DFT results

Crystal, Space group, Case, expt., Functional, Remark, Result
palladium nickel silicide (PdNi₃Si₂), P6̄m2, -, -, PET-OMat-S (machine-learned potential), -, volume 12.0 Å³ per atom
C₆H₁₁NO₅, P1, -, -, r2SCAN+D3(BJ), -, formation energy -0.57 eV per atom
Bi4Ge3O12, I4/mmm, +1.5% uniaxial strain along [110], "unstrained Bi4Ge3O12 (eulytite, I-43d): band gap 4.1 eV (298 K, approximate)", rev-vdW-DF2, doubtful: two programs disagree under rev-vdW-DF2, calculated band gap 0.78 eV
barium iridium oxide (Ba₂IrO₄), I4/mmm, (001)-plane biaxial strain: +1%, "Ba2IrO4 (I4/mmm): band gap 0.11 eV (film, 295 K, optical absorption edge)", rSCAN, -, calculated band gap 0.00 eV
digallium pentatelluride, I4/m, shear strain of +3.38% between the [001] and [100] directions, -, SCAN, doubtful, mean electron effective mass 0.20 electron masses
Ga4AlP3As2, Imm2, -, -, MS0, -, calculated smallest direct gap 1.730 eV
Al2SSeTe, P1, P1 order with 62% unlike pairs, -, r²SCAN, -, volume 26.7 Å³ per atom
CaHgGe, Pnma, -, -, MS1, doubtful: it includes the strain energy of another functional's geometry, formation energy -0.54 eV per atom
YTaN₂O, Pmc2₁, -, "YTaN2O (alloy, Pnma): band gap 2.1 eV (diffuse reflectance)", HSE, -, calculated smallest direct gap 3.788 eV; hole mass (harmonic mean over directions) 0.863 m_e
niobium boride (Nb₃B₂), P4/mbm, uniaxial strain ∥ [110]: +1%, -, PBEsol+DMFT, -, largest lasting moment of a d shell in the paramagnet 0.051 μB; largest instantaneous moment of a d shell 1.692 μB; mass enhancement of the quasiparticles 1.069
Zn4N2Se, Cmcm, -, -, GGA-PBEsol, -, density of states within about 0.4 eV of the Fermi level 0.090 states/eV per atom
silver chromium tin sulfide (Ag₂Cr₂SnS₆), C2/c, -, -, PBEsol+DMFT, -, calculated band gap 1.57 eV
Sc₂SeTe₂, R3̄m, -, -, optB88-vdW, -, bulk modulus 32 GPa
cadmium magnesium telluride (Cd₂Mg₃Te₅), I4̄m2, -, -, SCAN+rVV10, doubtful: it includes the strain energy of another functional's geometry, formation energy -0.75 eV per atom
InZrCu4, F-43m, -, -, HSE, doubtful: it includes the strain energy of another functional's geometry, formation energy -0.14 eV per atom
thallium zinc fluoride (Tl₂ZnF₄), I4/mmm, (001)-plane biaxial strain: -2%, -, r²SCAN, -, onset of strong absorption (10 per μm) 4.163 eV; reflectance at 589 nm 10.49 %; refractive index at 589 nm 1.958; extinction coefficient at 589 nm 0.000; refractive index at 193 nm 1.868; extinction coefficient at 193 nm 0.804
Fe₁₀CoPd intermetallic, C2/m, uniaxial strain ∥ [010]: +2%, -, EAM (force field), -, volume 11.9 Å³ per atom
MnRh₅Cu₂ intermetallic, I4/mmm, "under biaxial strain of +1.6% in the (100) plane, other dimensions fixed", -, GGA-PBEsol, -, net magnetic moment 0.24 μB per atom
BaAs₂Nb₂O₉, I4/mmm, -, -, MACE-MPA-0+D3(BJ) (machine-learned potential), -, volume 13.3 Å³ per atom
CrPt12Zn3, P4/mmm, -, -, HSE, -, calculated band gap 0.00 eV
Mg2HfBiO6, R3, -, -, r²SCAN, -, volume 11.9 Å³ per atom
LiAg₃ intermetallic, Pm3̄m, in the PtAg₃ lattice, -, vdW-DF-cx, -, elastic constant C44 49.45 GPa; Poisson's ratio (Hill average) 0.339; longitudinal speed of sound in a polycrystal 3.792 km/s; transverse speed of sound in a polycrystal 1.871 km/s; elastic Debye temperature 245.9 K
iridium, -, -, volume 14.15 Å³/atom (diffraction), SCAN, -, volume 13.6 Å³ per atom
Fe₃Pd₃Mn₂ intermetallic, Pmmm, (001)-plane biaxial strain: -0.8%, -, r²SCAN, not the ground state, longest distance from Fe to its first shell of neighbours 2.858 Å; strain normal to the (001) plane 0.942 %
Sc₃HfCo₄ intermetallic, Pmmm, (001)-plane biaxial strain: -1.5%, -, BEEF-vdW, -, density of states within about 0.2 eV of the Fermi level 0.439 states/eV per atom; spin polarisation near the Fermi level 45.01 %; largest spin moment on one atom 0.595 μB
AgGa₂PSe₂, I4̄m2, -, -, PET-OMat-S (machine-learned potential), -, lowest optical phonon at the zone centre (negative if imaginary) 40.11 cm⁻¹
tungsten boride (W₂B₃), Cmcm, -, -, GGA-PBEsol, -, density of states within about 0.2 eV of the Fermi level 0.385 states/eV per atom; shear modulus (Hill average) 163.3 GPa; Young's modulus (Hill average) 423.6 GPa; Poisson's ratio (Hill average) 0.297; longitudinal speed of sound in a polycrystal 6.293 km/s; transverse speed of sound in a polycrystal 3.383 km/s
lithium barium orthosilicate, I4̄2m, (100)-plane biaxial strain: +1%, -, PET-OMat-S (machine-learned potential), -, "energy relative to the unstrained cell 0.811 meV/atom; mean in-plane stress, positive in tension 1.008 GPa"
lanthanum scandium gallium oxide (La₂ScGaO₆), C2/m, in the La₂ScAlO₆ lattice, -, r²SCAN, -, mean electron effective mass 0.95 electron masses
Fe₄GaAl₅ intermetallic, P4/mmm, spin-unpolarized, -, optB86b-vdW, -, calculated band gap 0.00 eV
Fe₂Co₂Ga intermetallic, R3̄m, -, -, DFT-LDA, -, formation energy -0.15 eV per atom
magnesium aluminum selenide (Mg₂Al₂Se₅), P3̄m1, shear strain of +1.5% between the [11̄00] and [0001] directions, -, r2SCAN+D3(BJ), -, calculated band gap 1.88 eV